Simulation summary

SrCrSi4O10 (P4/ncc) / hybrid DFT (HSE06) / G_VRH 37.80 GPa / Hill-averaged Young's modulus 100.1 GPa / elastic stiffness c11 202.2 GPa / elastic stiffness c12 86.43 GPa / elastic stiffness c13 57.55 GPa / elastic stiffness c33 106.5 GPa
Y4Ir7Ge6 (#229) / DFT (r2SCAN) / formation energy per atom -0.9 eV per atom
La2Cr2CSi2 (#139) / hybrid DFT (HSE06) / bulk modulus B 68 GPa
C10H10Br6IN2P (#12), P = 2 GPa / HSE06+D3 / theoretical band gap Eg 1.5 eV
FeOCl, two-dimensional (2D) nanosheet / DFT (r2SCAN) (remark: not the ground state) / avg. NN distance rNN 2.118 angstrom / thickness between the outermost atoms 5.218 angstrom / lattice constant a 3.276 angstrom / b 3.851 angstrom / average distance from the Fe site to its 6 nearest neighbors 2.147 angstrom
Hf3FeRh2 (#123), biaxially strained by +2.4% in the (001) plane / MACE-MPA-0 (machine-learned potential) / average volume per atom 17 A^3/atom
GaAl3P3As (#156) / MACE-MPA-0 (machine-learned potential) / average volume per atom 21 A^3/atom
Na2SiSe3 (#36), (001) in-plane biaxial strain of +1%, no out-of-plane cell relaxation / DFT (PBEsol) / CBM effective mass 0.29 m_e
VW3S3Se5 (#156) / r2SCAN+D3(BJ) / formation energy per atom -0.8 eV per atom
Au5Sn (#10) / DFT (PBEsol) / average volume per atom 18 A^3/atom; vs experiment: Au5Sn (R32): volume = 17.88 Å³/atom (diffraction)
Hf2VS4Se2 (#156) / HSE06+D3(BJ) (remark: doubtful) / theoretical band gap Eg 0.5 eV
NbW3S7Se (#156) / r2SCAN+D3(BJ) / density of electronic states g(E) within roughly 0.4 eV on either side of the Fermi level 0.203 states/eV per atom